Simulation summary

With HSE06, we obtain for Al-site Ge (site 2 of 3) in tetragonal SrGa$_{2}$Al$_{6}$ [P4/mmm] (1 in 24) a N(E) within ~0.4 eV of E$_{F}$ of 0.373 states/eV per atom.

Calculations on tetragonal NbIr$_{2}$Co [P4/mmm] with vdW-DF3-opt1 yield a N(E) within ~0.4 eV of E$_{F}$ of 0.635 states/eV per atom.

With HSE06, we obtain for monoclinic Mg$_{3}$Sc$_{5}$MnSi$_{6}$ [C2/m] (far pair) a N(E) within ~0.4 eV of E$_{F}$ of 0.298 states/eV per atom, an electron spin polarization in an energy window around E$_{F}$ of 9.91 %, a total spin magnetic moment of the cell of 8.001 μ_B and a highest spin moment of any atom of 4.325 μ_B.

With LAK, we obtain for Zr-site Bi (next to 6 N) in trigonal Hf$_{2}$Zr$_{2}$CN$_{3}$ [P3m1] (1 in 8) a N(E) within ~0.4 eV of E$_{F}$ of 0.248 states/eV per atom.

Calculations on monoclinic Fe$_{5}$Co$_{3}$B$_{8}$ [Cm] with HSE06 yield a N(E) within ~0.4 eV of E$_{F}$ of 0.248 states/eV per atom, an electron spin polarization in an energy window around E$_{F}$ of -21.99 % and a highest spin moment of any atom of 2.588 μ_B.

With r2SCAN, we obtain for a neutral Ba vacancy in BaZnAlSi2 [I-4m2] (25-atom cell) a N(E) within ~0.4 eV of E$_{F}$ of 0.272 states/eV per atom.

With r2SCAN+SOC, we obtain for Pt-site Pd (site 1 of 3) in monoclinic Pt$_{5}$Ni$_{3}$Cu$_{8}$ [C2/m] (1 in 15) a N(E) within ~0.4 eV of E$_{F}$ of 0.712 states/eV per atom.

With r2SCAN+D3(BJ), we obtain for a neutral Te antisite on the Ti site in monoclinic ZrTiTe$_{4}$ [P2/m] (24-atom cell) a N(E) within ~0.4 eV of E$_{F}$ of 0.369 states/eV per atom.

Calculations on neutral interstitial H in tetragonal Sr$_{2}$Pd$_{4}$P$_{3}$Sb [P-4m2] (30-atom cell) with vdW-DF2 yield a N(E) within ~0.4 eV of E$_{F}$ of 0.463 states/eV per atom.

Calculations on tetragonal WV$_{2}$O$_{6}$ [P4$_{2}$/mnm] with HSE06 yield a N(E) within ~0.4 eV of E$_{F}$ of 0.000 states/eV per atom and a highest spin moment of any atom of 1.649 μ_B. When it is measured, the ordered moment is 0.9 μB (for V, neutron powder diffraction).

Calculations on Ga-site Ge in hexagonal Ti$_{4}$AuGaC$_{2}$ [P-6m2] (1 in 4) with r2SCAN yield a N(E) within ~0.4 eV of E$_{F}$ of 0.529 states/eV per atom.

Calculations on Al-site Pb (site 3 of 4) in tetragonal TiCo$_{2}$Ni$_{3}$Al$_{4}$ [P4mm] (1 in 16) with PBEsol yield a N(E) within ~0.4 eV of E$_{F}$ of 0.685 states/eV per atom.

With AM05, we obtain for A15 Cr$_{3}$Si a N(E) within ~0.4 eV of E$_{F}$ of 0.696 states/eV per atom.

With PBEsol, we obtain for Zn3Al2Si3N8 [Pm] a N(E) within ~0.4 eV of E$_{F}$ of 0.126 states/eV per atom.

With EV93, we obtain for O-site N (next to 1 Ir and 1 W) in monoclinic IrWO$_{5}$ [Pm] (1 in 20) a N(E) within ~0.4 eV of E$_{F}$ of 0.260 states/eV per atom.

With MS-B86bl, we obtain for blue gold (AuIn$_{2}$) (remark: doubtful) a N(E) within ~0.4 eV of E$_{F}$ of 0.308 states/eV per atom.

With HSE06, we obtain for Sn substituting for Ge in ScNi9Ge2 [P4/mmm] (1 in 8) a N(E) within ~0.4 eV of E$_{F}$ of 0.481 states/eV per atom.

With LAK, we obtain for tetragonal Zr$_{2}$Ti$_{2}$GeSi [P4mm] a N(E) within ~0.4 eV of E$_{F}$ of 0.751 states/eV per atom.

Calculations on YLu3Ni16Cd4 [P-43m] with r2SCAN yield a N(E) within ~0.4 eV of E$_{F}$ of 0.792 states/eV per atom and a mixing energy relative to YNi$_{4}$Cd and LuNi$_{4}$Cd in the F-43m structure of 0.213 meV per atom.

With vdW-DF-cx, we obtain for Cu-site Zn (9-fold site) in trigonal Sc$_{3}$Cu$_{4}$Sn$_{2}$ [P31m] (1 in 12) a N(E) within ~0.4 eV of E$_{F}$ of 0.567 states/eV per atom.

With SG4, we obtain for Ti-site La in gamma TiAl (1 in 16) a N(E) within ~0.4 eV of E$_{F}$ of 0.916 states/eV per atom.

With r2SCAN, we obtain for a neutral Zr vacancy in ZrTa3C4 [I4/mmm] (32-atom cell) a N(E) within ~0.4 eV of E$_{F}$ of 0.232 states/eV per atom.

Calculations on Pd-site Zn (next to 2 Ga, 2 In and 7 Pd) in orthorhombic Pd$_{8}$InGa$_{2}$ [Immm] (1 in 24) with PBEsol yield a N(E) within ~0.4 eV of E$_{F}$ of 0.375 states/eV per atom.

With r2SCAN+rVV10, we obtain for a neutral vacant Te site (site 3 of 3) in monoclinic Mo$_{2}$Re$_{2}$S$_{5}$Te$_{3}$ [Pm] (48-atom cell) a N(E) within ~0.4 eV of E$_{F}$ of 0.363 states/eV per atom.

Calculations on neutral interstitial O in tetragonal BaAg$_{2}$Al$_{2}$ [P4/nmm] (30-atom cell) with PBEsol yield a N(E) within ~0.4 eV of E$_{F}$ of 0.518 states/eV per atom.

With PBEsol, we obtain for Pt-site Rh in hexagonal Pt$_{2}$Si$_{3}$ [P6$_{3}$/mmc] (6.25% Rh) a N(E) within ~0.4 eV of E$_{F}$ of 0.294 states/eV per atom.

Calculations on WNb2CN2 [P-6m2] with r2SCAN yield a N(E) within ~0.4 eV of E$_{F}$ of 0.228 states/eV per atom.

Calculations on a neutral Mo antisite on the Zr site (site 2 of 4) in monoclinic HfZr$_{4}$MoN$_{6}$ [Pm] (24-atom cell) with HSE06 yield a N(E) within ~0.4 eV of E$_{F}$ of 0.347 states/eV per atom.

With MS-PBEl, we obtain for a neutral Sc self-interstitial in orthorhombic Sc$_{3}$InO$_{2}$ [Pmmn] (24-atom cell) a N(E) within ~0.4 eV of E$_{F}$ of 0.552 states/eV per atom.

Calculations on trigonal Zr$_{2}$Pt$_{3}$Se$_{10}$ [P-3m1] with r2SCAN+D3(BJ) yield a N(E) within ~0.4 eV of E$_{F}$ of 0.131 states/eV per atom.

With HSE06, we obtain for Hf substituting for Nb in NbVSb4 [Cm] (1 in 6) a N(E) within ~0.4 eV of E$_{F}$ of 0.219 states/eV per atom.

Calculations on Hf at a substitutional site in alpha-Sn (1 in 32) with HISS yield a N(E) within ~0.4 eV of E$_{F}$ of 0.022 states/eV per atom.